Computed values

| Crystal | Space group | Functional | Vertex-corrected QSGW band gap [eV] | Minimum vertical gap E<sub>g</sub>,dir at the vertex-corrected QSGW level [eV] | experiment |
|---|---|---|---|---|---|
| tetragonal LiBaSF | P4/nmm, tetragonal | QSGW with the vertex | 5.92 | 5.92 | - |
| Zn2SeS | P63mc | QSGW with the vertex | 3.21 | 3.21 | - |
| Cs2NaInH6 | R-3m | QSGW with the vertex | 3.90 | 4.08 | - |
| hexagonal Li<sub>2</sub>O<sub>2</sub> | P6<sub>3</sub>/mmc, hexagonal | QSGW with the vertex | 6.93 | 6.93 | optical gap = 3.0 eV (powder, 295 K, UV/Vis diffuse reflectance) |
| BiBr | C2/m | QSGW with the vertex | 1.46 | 1.58 | - |